Simulation summary

With r2SCAN, we obtain for trigonal CaTi(PO$_4$)$_2$ (space group P$\bar{3}$m1, no. 164) a K/μ of 1.86, a longitudinal wave speed c$_L$ of 7.32 km/s, a transverse acoustic velocity of 4.10 km/s, a v$_m$ of 4.56 km/s, a Debye temperature (Θ$_D$) of 589 K and a glass limit of κ$_{lat}$ of 1.6 W m-1 K-1.
With r2SCAN, we obtain for tetragonal Na$_2$CaP$_4$O$_{12}$ (space group P4/nbm, no. 125) a K/μ of 1.58, a longitudinal wave speed c$_L$ of 6.62 km/s, a transverse acoustic velocity of 3.88 km/s, a v$_m$ of 4.30 km/s, a Debye temperature (Θ$_D$) of 557 K and a glass limit of κ$_{lat}$ of 1.5 W m-1 K-1.
Calculations on cubic LaMg$_2$In (space group F$\bar{4}$3m, no. 216) with r2SCAN (remark: metallic, and in good metals electrons carry most of the heat) yield a K/μ of 2.30, a longitudinal wave speed c$_L$ of 3.86 km/s, a transverse acoustic velocity of 2.02 km/s, a v$_m$ of 2.26 km/s, a Debye temperature (Θ$_D$) of 227 K and a glass limit of κ$_{lat}$ of 0.50 W m-1 K-1.
With r2SCAN, we obtain for orthorhombic Sr$_2$CuSbS$_5$ (space group Cmc2$_1$, no. 36) a K/μ of 2.10, a longitudinal wave speed c$_L$ of 4.29 km/s, a transverse acoustic velocity of 2.32 km/s, a v$_m$ of 2.59 km/s, a Debye temperature (Θ$_D$) of 270 K and a glass limit of κ$_{lat}$ of 0.61 W m-1 K-1.
Calculations on low-temperature monoclinic BiPO$_4$ with r2SCAN yield a K/μ of 2.21, a longitudinal wave speed c$_L$ of 5.06 km/s, a transverse acoustic velocity of 2.69 km/s, a v$_m$ of 3.00 km/s, a Debye temperature (Θ$_D$) of 386 K and a glass limit of κ$_{lat}$ of 1.1 W m-1 K-1.
Calculations on cubic Ti$_3$Al (space group Pm$\bar{3}$n, no. 223) with r2SCAN (remark: metallic, and in good metals electrons carry most of the heat) yield a K/μ of 1.83, a longitudinal wave speed c$_L$ of 6.75 km/s, a transverse acoustic velocity of 3.79 km/s, a v$_m$ of 4.22 km/s, a Debye temperature (Θ$_D$) of 491 K and a glass limit of κ$_{lat}$ of 1.2 W m-1 K-1. Measurements on Ti3Al (P63/mmc) find a Debye temperature of 495 K (polycrystal, calorimetric, specific heat).
With r2SCAN, we obtain for orthorhombic Rh$_2$In$_2$Ga (space group Immm, no. 71) (remark: metallic, and in good metals electrons carry most of the heat) a K/μ of 2.45, a longitudinal wave speed c$_L$ of 4.67 km/s, a transverse acoustic velocity of 2.40 km/s, a v$_m$ of 2.69 km/s, a Debye temperature (Θ$_D$) of 308 K and a glass limit of κ$_{lat}$ of 0.78 W m-1 K-1.
With r2SCAN, we obtain for BeAl2O4 (space group Pnma) a K/μ of 1.44, a longitudinal wave speed c$_L$ of 11.1 km/s, a transverse acoustic velocity of 6.64 km/s, a v$_m$ of 7.35 km/s, a Debye temperature (Θ$_D$) of 1088 K and a glass limit of κ$_{lat}$ of 3.4 W m-1 K-1. In the lab, it shows a longitudinal speed of sound of 11.011 km/s (olivine, 298 K, Hill average from single-crystal constants, ultrasonic pulse), a transverse speed of sound of 6.56 km/s (single crystal, aggregate average of measured single-crystal elastic constants) and a Debye temperature of 1072.1 K (olivine, 298 K, from elastic constants, ultrasonic pulse).
With r2SCAN, we obtain for Y4Ga12Al (space group Im-3m) (remark: metallic, and in good metals electrons carry most of the heat) a K/μ of 3.06, a longitudinal wave speed c$_L$ of 4.20 km/s, a transverse acoustic velocity of 2.00 km/s, a v$_m$ of 2.25 km/s, a Debye temperature (Θ$_D$) of 251 K and a glass limit of κ$_{lat}$ of 0.64 W m-1 K-1.
Calculations on monoclinic Ba$_3$Rh$_2$Bi$_4$ (space group C2/m, no. 12) with r²SCAN+rVV10 (remark: metallic, and in good metals electrons carry most of the heat) yield a K/μ of 2.41, a longitudinal wave speed c$_L$ of 2.90 km/s, a transverse acoustic velocity of 1.50 km/s, a v$_m$ of 1.68 km/s, a Debye temperature (Θ$_D$) of 158 K and a glass limit of κ$_{lat}$ of 0.33 W m-1 K-1.
With r2SCAN, we obtain for orthorhombic Nb$_{11}$Ru (space group Immm, no. 71) (remark: metallic, and in good metals electrons carry most of the heat) a K/μ of 5.11, a longitudinal wave speed c$_L$ of 5.15 km/s, a transverse acoustic velocity of 2.03 km/s, a v$_m$ of 2.30 km/s, a Debye temperature (Θ$_D$) of 264 K and a glass limit of κ$_{lat}$ of 0.76 W m-1 K-1.
With r2SCAN, we obtain for orthorhombic Sr$_2$VO$_4$Cl (space group Pbcm, no. 57) a K/μ of 1.66, a longitudinal wave speed c$_L$ of 5.11 km/s, a transverse acoustic velocity of 2.95 km/s, a v$_m$ of 3.28 km/s, a Debye temperature (Θ$_D$) of 375 K and a glass limit of κ$_{lat}$ of 0.90 W m-1 K-1.
Calculations on tetragonal Sc$_5$NiRu$_4$ (space group P4/mmm, no. 123) with r2SCAN (remark: metallic, and in good metals electrons carry most of the heat) yield a K/μ of 2.38, a longitudinal wave speed c$_L$ of 5.62 km/s, a transverse acoustic velocity of 2.92 km/s, a v$_m$ of 3.26 km/s, a Debye temperature (Θ$_D$) of 385 K and a glass limit of κ$_{lat}$ of 1.0 W m-1 K-1.
Calculations on orthorhombic SrPt$_2$In$_5$ (space group Immm, no. 71) with r2SCAN (remark: metallic, and in good metals electrons carry most of the heat) yield a K/μ of 2.22, a longitudinal wave speed c$_L$ of 3.55 km/s, a transverse acoustic velocity of 1.88 km/s, a v$_m$ of 2.11 km/s, a Debye temperature (Θ$_D$) of 219 K and a glass limit of κ$_{lat}$ of 0.49 W m-1 K-1.
Calculations on triclinic C$_{13}$H$_{11}$N$_3$O (space group P$\bar{1}$, no. 2) with r²SCAN+rVV10 yield a K/μ of 2.27, a longitudinal wave speed c$_L$ of 3.86 km/s, a transverse acoustic velocity of 2.04 km/s, a v$_m$ of 2.28 km/s, a Debye temperature (Θ$_D$) of 322 K and a glass limit of κ$_{lat}$ of 1.0 W m-1 K-1.
With r2SCAN, we obtain for hexagonal K$_2$PbO$_3$ (space group P6$_3$/mcm, no. 193) a K/μ of 2.05, a longitudinal wave speed c$_L$ of 4.46 km/s, a transverse acoustic velocity of 2.43 km/s, a v$_m$ of 2.71 km/s, a Debye temperature (Θ$_D$) of 319 K and a glass limit of κ$_{lat}$ of 0.81 W m-1 K-1.